We ran PBEsol on HSE06 bands + spin-orbit coupling on ZrSSe in P3m1, No. 156 and found that its 300 K ab-plane hole mobility μ_h is 90.86 cm²/Vs, its c-axis hole mobility at 300 K is 28.82 cm²/Vs, its average hole mobility in the strained plane at 300 K is 90.86 cm²/Vs and its μ_h (300 K, perpendicular to the strained plane) is 28.82 cm²/Vs.
We ran PBEsol on HSE06 bands + spin-orbit coupling on BeZnSe2 in R3m (remark: doubtful) and found that its 300 K ab-plane hole mobility μ_h is 161.9 cm²/Vs, its c-axis hole mobility at 300 K is 54.51 cm²/Vs, its hole mobility parallel to the applied stress at 300 K is 54.51 cm²/Vs and its mean transverse hole mobility μ_h (⊥ loading axis, T = 300 K) is 161.9 cm²/Vs.
When 3R-MoSe2 in R3m is calculated with PBEsol on HSE06 bands + spin-orbit coupling, the 300 K ab-plane hole mobility μ_h is 225.7 cm²/Vs, the c-axis hole mobility at 300 K is 118.1 cm²/Vs, the hole mobility parallel to the applied stress at 300 K is 225.7 cm²/Vs and the mean transverse hole mobility μ_h (⊥ loading axis, T = 300 K) is 171.9 cm²/Vs.
When BeZnSTe in R3m is calculated with PBEsol on HSE06 bands + spin-orbit coupling, the 300 K ab-plane hole mobility μ_h is 249.7 cm²/Vs, the c-axis hole mobility at 300 K is 66.13 cm²/Vs, the hole mobility parallel to the applied stress at 300 K is 66.13 cm²/Vs and the mean transverse hole mobility μ_h (⊥ loading axis, T = 300 K) is 249.7 cm²/Vs.
When ordered Mg0.5Cd0.5S in P3m1, No. 156 is calculated with PBEsol on HSE06 bands + spin-orbit coupling, the 300 K ab-plane hole mobility μ_h is 22.23 cm²/Vs, the c-axis hole mobility at 300 K is 6.926 cm²/Vs, the hole mobility parallel to the applied stress at 300 K is 22.23 cm²/Vs and the mean transverse hole mobility μ_h (⊥ loading axis, T = 300 K) is 14.58 cm²/Vs.
When Al2BP2As in P3m1, No. 156 is calculated with PBEsol on HSE06 bands + spin-orbit coupling, the 300 K ab-plane hole mobility μ_h is 388.8 cm²/Vs, the c-axis hole mobility at 300 K is 62.02 cm²/Vs, the average hole mobility in the strained plane at 300 K is 388.8 cm²/Vs and the μ_h (300 K, perpendicular to the strained plane) is 62.02 cm²/Vs.
We ran PBEsol on HSE06 bands + spin-orbit coupling on wurtzite AlAs in P63mc and found that its 300 K ab-plane hole mobility μ_h is 308.1 cm²/Vs, its c-axis hole mobility at 300 K is 131.6 cm²/Vs, its hole mobility parallel to the applied stress at 300 K is 131.6 cm²/Vs and its mean transverse hole mobility μ_h (⊥ loading axis, T = 300 K) is 308.1 cm²/Vs. When AlAs (F-43m) is measured, the hole mobility is 105 cm²/(V s) (300 K). When AlAs (zincblende, F-43m) is measured, the hole mobility is 0.02 m²/(V s) (298 K) and the hole mobility is 200 cm²/(V s) (300 K, intrinsic).
We ran PBEsol on HSE06 bands + spin-orbit coupling on ordered In0.25Al0.75N in R3m, No. 160 and found that its 300 K ab-plane hole mobility μ_h is 39.31 cm²/Vs, its c-axis hole mobility at 300 K is 0.017 cm²/Vs, its average hole mobility in the strained plane at 300 K is 39.31 cm²/Vs and its μ_h (300 K, perpendicular to the strained plane) is 0.017 cm²/Vs.
We ran PBEsol on HSE06 bands + spin-orbit coupling on ordered Cd0.5Zn0.5Se in R3m, No. 160 (remark: doubtful) and found that its 300 K ab-plane hole mobility μ_h is 83.41 cm²/Vs, its c-axis hole mobility at 300 K is 30.07 cm²/Vs, its average hole mobility in the strained plane at 300 K is 83.41 cm²/Vs and its μ_h (300 K, perpendicular to the strained plane) is 30.07 cm²/Vs.
When tungstenite (tungsten(IV) sulfide) in P63/mmc, No. 194 is calculated with PBEsol on HSE06 bands + spin-orbit coupling, the 300 K ab-plane hole mobility μ_h is 1007 cm²/Vs, the c-axis hole mobility at 300 K is 609.1 cm²/Vs, the average hole mobility in the strained plane at 300 K is 1007 cm²/Vs and the μ_h (300 K, perpendicular to the strained plane) is 609.1 cm²/Vs.
When alpha-silver gallate in R-3m, No. 166 is calculated with PBEsol on HSE06 bands + spin-orbit coupling, the 300 K ab-plane hole mobility μ_h is 28.99 cm²/Vs, the c-axis hole mobility at 300 K is 26.79 cm²/Vs, the hole mobility parallel to the applied stress at 300 K is 28.99 cm²/Vs and the mean transverse hole mobility μ_h (⊥ loading axis, T = 300 K) is 27.89 cm²/Vs.
We ran PBEsol on HSE06 bands + spin-orbit coupling on ZnSiN2 (zinc silicon nitride) in P3m1, No. 156 and found that its 300 K ab-plane hole mobility μ_h is 40.44 cm²/Vs, its c-axis hole mobility at 300 K is 11.57 cm²/Vs, its hole mobility parallel to the applied stress at 300 K is 40.44 cm²/Vs and its mean transverse hole mobility μ_h (⊥ loading axis, T = 300 K) is 26.00 cm²/Vs.
We ran PBEsol on HSE06 bands + spin-orbit coupling on ordered Ga0.5Al0.5As in P3m1, No. 156 and found that its 300 K ab-plane hole mobility μ_h is 527.4 cm²/Vs, its c-axis hole mobility at 300 K is 186.1 cm²/Vs, its average hole mobility in the strained plane at 300 K is 527.4 cm²/Vs and its μ_h (300 K, perpendicular to the strained plane) is 186.1 cm²/Vs.
When Ge2SeTe in R3m is calculated with PBEsol on HSE06 bands + spin-orbit coupling, the 300 K ab-plane hole mobility μ_h is 196.5 cm²/Vs, the c-axis hole mobility at 300 K is 117.1 cm²/Vs, the average hole mobility in the strained plane at 300 K is 196.5 cm²/Vs and the μ_h (300 K, perpendicular to the strained plane) is 117.1 cm²/Vs.
We ran PBEsol on HSE06 bands + spin-orbit coupling on GaS (gallium monosulfide) in R3m, No. 160 and found that its 300 K ab-plane hole mobility μ_h is 20.96 cm²/Vs, its c-axis hole mobility at 300 K is 158.9 cm²/Vs, its average hole mobility in the strained plane at 300 K is 20.96 cm²/Vs and its μ_h (300 K, perpendicular to the strained plane) is 158.9 cm²/Vs. In the lab, GaS (P63/mmc) shows a hole mobility of 80 cm²/(V s) (295 K) and a hole mobility of 5 cm²/(V s) (single crystal, 298 K, Hall mobility, p-type, under illumination, photo-Hall effect).
When MoN2 (molybdenum dinitride) in P-6m2, No. 187 is calculated with PBEsol on HSE06 bands + spin-orbit coupling, the 300 K ab-plane hole mobility μ_h is 1951 cm²/Vs, the c-axis hole mobility at 300 K is 5068 cm²/Vs, the average hole mobility in the strained plane at 300 K is 1951 cm²/Vs and the μ_h (300 K, perpendicular to the strained plane) is 5068 cm²/Vs.